First-principles data

[r²SCAN+D3(BJ)] LiAgGa2S4 in I-42m, No. 121 (remark: doubtful: it includes the strain energy of another functional's geometry): ΔEf = -0.95 eV/atom
[vdW-DF2] LiLaYC3O9F in P3m1: ΔEf = -2.56 eV/atom
[MACE-MPA-0+D3(BJ) (machine-learned potential)] Zn2Ge2PAs3 in C2, No. 5: ΔEf = -0.14 eV/atom
[PET-OMAD-S (machine-learned potential)] ZrZnAg2 in I-4m2, No. 119: ΔEf = -0.14 eV/atom
[rev-vdW-DF2] HfZrNbTe6 in P3m1, No. 156: ΔEf = -0.70 eV/atom
[r2SCAN] CaCu3B2 in P6/mmm, No. 191: ΔEf = 0.14 eV/atom
[r2SCAN] K2PbGeBr6 in R3, No. 146: ΔEf = -1.39 eV/atom
[r²SCAN+D3(BJ)] Cd4SnTe5 in Imm2, No. 44: ΔEf = -0.39 eV/atom
[vdW-DF] ordered Hf0.5Zr0.5O2 in Pc, No. 7 (remark: doubtful: it includes the strain energy of another functional's geometry): ΔEf = -3.68 eV/atom
[LDA] CaMgSe2 in R3m, No. 160: ΔEf = -1.61 eV/atom
[r2SCAN] Sc2InAlN4 in R-3m: ΔEf = -1.37 eV/atom
[optB88-vdW] Zn2GeSiBiSb3 in P1, No. 1 (remark: doubtful: it includes the strain energy of another functional's geometry): ΔEf = 0.07 eV/atom
[HSE06] caesium hexachloroantimonate (CsSbCl6) in R-3, No. 148: ΔEf = -1.17 eV/atom
[SCAN+rVV10] Ba4S3Se in Pm-3m: ΔEf = -2.44 eV/atom
[HSE06] Sn3C in P-3m1, No. 164: ΔEf = 0.61 eV/atom
[PET-OMat-S (machine-learned potential)] yttrium dialuminide (YAl2) in P6/mmm, No. 191: ΔEf = -0.50 eV/atom [measured: YAl2 (Fd-3m): formation enthalpy = -160.4 kJ/mol, or -0.5542 eV/atom (Calvet calorimetry)]
[PBEsol] In4Sn2TeS in I-4, No. 82: ΔEf = -0.13 eV/atom
[r²SCAN+rVV10] Al4N2PAs in Pmm2 (remark: doubtful: it includes the strain energy of another functional's geometry): ΔEf = -0.84 eV/atom
[revTPSS] W2Si3C5 in R3m, No. 160 (remark: doubtful: it includes the strain energy of another functional's geometry): ΔEf = 0.08 eV/atom
[r2SCAN] Ag2InGaO4 in P-6m2, No. 187: ΔEf = -1.28 eV/atom
[TM] MgScTa in I4mm (remark: doubtful: it includes the strain energy of another functional's geometry): ΔEf = 0.14 eV/atom
[PBEsol] Ga2Al2P3Sb in P3m1, No. 156: ΔEf = -0.35 eV/atom
[LDA] Pd4Sn in Cmmm, No. 65 (remark: doubtful: it includes the strain energy of another functional's geometry): ΔEf = -0.24 eV/atom
[PBEsol] GaZrCN in R3m, No. 160: ΔEf = -0.41 eV/atom